{"compound": "MoSe2", "system": "neutral Se vacancy defect (Vac_{Se}) in a sheet, 36 atoms per supercell", "method": "HSE06", "theoretical maximum gap around the Fermi energy [eV]": 1.673, "theoretical energy gap between occupied and unoccupied states [eV]": 1.673}
{"compound": "Pt4Pd2Ge3(010) slab", "space_group": "Amm2", "system": "11.6 Å thick", "method": "AM05", "remark": "doubtful: it includes the strain energy of another functional's geometry", "surface energy per unit area [J/m^2]": 1.67}
{"compound": "half-Heusler PdYSb", "space_group": "F-43m", "system": "neutral Sb vacancy defect (Vac_{Sb}), 24 atoms per supercell", "method": "LAK", "theoretical energy gap between occupied and unoccupied states [eV]": 0.000}
{"compound": "MoW3S4Te3Se", "space_group": "Pm", "method": "LDA", "remark": "doubtful: it includes the strain energy of another functional's geometry", "ΔHf [eV atom⁻¹]": -0.64}
{"compound": "In4NAs3(11-20) slab", "space_group": "R3m", "system": "4.1 Å thick", "method": "PET-OMAD-S (machine-learned potential)", "surface energy per unit area [J/m^2]": 0.34}
{"compound": "alpha-FeSi2", "system": "neutral N interstitial defect (N_{i}), 24 atoms per supercell", "method": "r2SCAN", "DOS within ~0.4 eV of EF [states/eV per atom]": 0.312}
{"compound": "WMoS4", "space_group": "Cm", "system": "sheet, 1 layer", "method": "PET-OMat-S+D3(BJ) (machine-learned potential)", "ΔHf [eV atom⁻¹]": -0.89}
{"compound": "ordered Al0.5Ga0.5P", "space_group": "P-4m2", "method": "revPBE", "volume [Å³ per atom]": 21.5}
{"compound": "NaAg2SbS4", "space_group": "I-42m", "system": "(100) surface, 9.1 Å film", "method": "HSE06@PBE", "theoretical electronic band gap [eV]": 2.04}
{"compound": "MnS2", "space_group": "Pa-3", "system": "(001) surface, 5.4 Å film", "method": "WC", "remark": "doubtful: it includes the strain energy of another functional's geometry", "surface energy per unit area [J/m^2]": 1.01}
{"compound": "HgCd2Se3", "space_group": "P3m1", "system": "neutral Cd vacancy defect (Vac_{Cd}) (site 2 of 2), supercell size: 24 atoms, reference: pure elements", "method": "PBEsol", "formation enthalpy [eV]": 3.03}
{"compound": "InCuO2", "space_group": "P3m1", "method": "PBE", "ΔHf [eV atom⁻¹]": -0.85}
{"compound": "Co4Pd", "space_group": "Immm", "system": "(010) surface, 5.3 Å film", "method": "PBE", "theoretical electronic band gap [eV]": 0.00}
{"compound": "MoHfC", "space_group": "P3m1", "method": "PBE", "ΔHf [eV atom⁻¹]": -0.47}
{"compound": "clinopyroxene FeCaSi2O6", "system": "substitutional N on the O site (N_{O}) (site 1 of 3), 8.33% N-doped", "method": "r2SCAN", "cell spin magnetic moment [μB]": 9.001, "largest single-site spin moment (m_max) [μB]": 3.908}
{"compound": "ordered Ga0.75In0.25Sb", "space_group": "Cm", "system": "substitutional Cd on the In site (Cd_{In}), sublattice concentration 1/4", "method": "PBE", "a [Å]": 16.62, "lattice parameter b [Å]": 4.408, "c [Å]": 7.752, "mean distance between the dopant and its 4 nearest neighbours [Å]": 2.789, "change in average atomic volume [%]": -0.455}
{"compound": "orthorhombic Ag2SO4(001) slab", "system": "6.1 Å thick", "method": "PBE", "ionization potential (IP) [eV]": 6.48}
{"compound": "alpha-Fe(110) slab", "system": "9.8 Å thick", "method": "PBE", "DOS within ~0.2 eV of EF [states/eV per atom]": 1.126, "spin polarization near the Fermi level [%]": 21.88, "largest single-site spin moment (m_max) [μB]": 2.439}
{"compound": "Pb4Sr6Ba6S3O", "space_group": "Fmm2", "method": "PBE", "ΔHf [eV atom⁻¹]": -1.10}
{"compound": "ordered In2S2.5Se0.5(100) slab", "space_group": "C2", "system": "4.9 Å thick", "method": "PBE", "ionization potential (IP) [eV]": 6.15}
{"compound": "NiCo2Ti3Si3", "space_group": "Amm2", "system": "substitutional Hf on the Ti site (Hf_{Ti}) (15-fold site), sublattice concentration 1/12", "method": "PBE", "a [Å]": 3.713, "lattice parameter b [Å]": 10.51, "c [Å]": 6.083, "mean distance between the dopant and its 15 nearest neighbours [Å]": 2.866, "change in average atomic volume [%]": 1.017}
{"compound": "ordered Cd0.2Hg0.8S", "space_group": "I-4m2", "method": "MACE-MPA-0 (machine-learned potential)", "modulus of rigidity (Hill average) [GPa]": 14.98, "polycrystalline Young's modulus (Hill) [GPa]": 40.77, "elastic stiffness constant C11 [GPa]": 75.74, "elastic stiffness constant C12 [GPa]": 27.55, "elastic stiffness constant C13 [GPa]": 43.91, "elastic stiffness constant C33 [GPa]": 58.19}
{"compound": "ordered MgS0.25Te0.75", "space_group": "P3m1", "system": "substitutional Cl on the Te site (Cl_{Te}) (site 2 of 3), sublattice concentration 1/12", "method": "PBE", "a [Å]": 4.455, "c [Å]": 14.59, "mean distance between the dopant and its 4 nearest neighbours [Å]": 2.879, "change in average atomic volume [%]": -0.108}
{"compound": "NbInO4", "space_group": "P2/c", "method": "PBE", "volume [Å³ per atom]": 12.5, "observed": "volume 11.96 Å³/atom (diffraction)"}
{"compound": "Cu5Mg3(010) slab", "space_group": "Amm2", "system": "12.0 Å thick", "method": "LDA", "remark": "doubtful: it includes the strain energy of another functional's geometry", "surface energy per unit area [J/m^2]": 1.75}
{"compound": "Ga2Al3As4Sb", "space_group": "R3m", "system": "(11-20) surface, 4.1 Å film", "method": "PET-MAD-S 1.6 (machine-learned potential)", "surface energy per unit area [J/m^2]": 0.59}
{"compound": "W3MoSe5Te3", "space_group": "P3m1", "system": "neutral Te vacancy (site 1 of 3), 36-atom cell, from the pure elements", "method": "LDA", "remark": "doubtful: it includes the strain energy of another functional's geometry", "formation enthalpy [eV]": 2.43}
{"compound": "Ga2BP3", "space_group": "Cc", "system": "neutral antisite B on the Ga sublattice (B_{Ga}) (site 1 of 2), 36 atoms per supercell", "method": "LDA", "theoretical maximum gap around the Fermi energy [eV]": 0.931, "theoretical energy gap between occupied and unoccupied states [eV]": 0.931}
{"compound": "face-centered cubic Pd(111) slab", "system": "6.8 Å thick", "method": "PBE", "DOS within ~0.2 eV of EF [states/eV per atom]": 2.540}
{"compound": "MoTaV2C4", "space_group": "C2/m", "system": "neutral C vacancy defect (Va_{C}) (next to 1 Mo, 2 Ta and 3 V), supercell size: 32 atoms, reference: pure elements", "method": "PBEsol", "formation enthalpy [eV]": -0.26}
{"compound": "NaGaO2", "system": "sheet", "method": "HSEsol", "theoretical electronic band gap [eV]": 1.82}
{"compound": "2H-WS2", "system": "neutral native S interstitial (S_{i}), supercell size: 24 atoms, chemical potential limit: S-rich", "method": "r2SCAN", "remark": "doubtful: it includes the strain energy of another functional's geometry", "formation enthalpy [eV]": 3.30}